compound; space group; case; experiment; theory; average volume per atom [Å^3/atom]
orthorhombic La3TaO7 (lanthanum tantalum oxide); C222_1; -; -; DFT-HSE06; 15
cubic Ca-Cu-In compound CaCu2In; Fm-3m; -; -; DFT-r2SCAN; 18
cubic ordered Y3Al0.5Ga0.5N; Fm-3m; -; -; DFT (LDA); 20
27R-SiC; R3m; -1.5% uniaxial strain along [1-100]; unstrained SiC (27-layer polytype, R3m): volume = 10.34 Å³/atom (diffraction); DFT-r2SCAN; 10
tetragonal Mg-Hf-Ti compound MgHf2Ti; P4/mmm; -; -; DFT-PBEsol; 20
rhombohedral Nb2AuC (niobium gold carbide); R3m; -; -; DFT-r2SCAN; 15
rhombohedral CuCrSe2 (copper chromium selenide); R3m; P = 5 GPa; CuCrSe2 (R3m) at ambient pressure: volume = 18.89 Å³/atom (diffraction); DFT-PBEsol; 17
hexagonal Mg-Rh-Pd-In compound Mg3Rh2PdIn3; P-62m; -; -; PET-OMat-S (machine-learned potential); 18